Compound	Space group	Functional	Result	lab value
ZnGa2GeN4	P-42m	DFT-r2SCAN	computed band gap 1.75 eV	ZnGa2GeN4 (alloy, P63mc): band gap = 3.02 eV
FeNiSb2Zr2	I-42d	HSEsol	formation enthalpy -0.67 eV per atom	-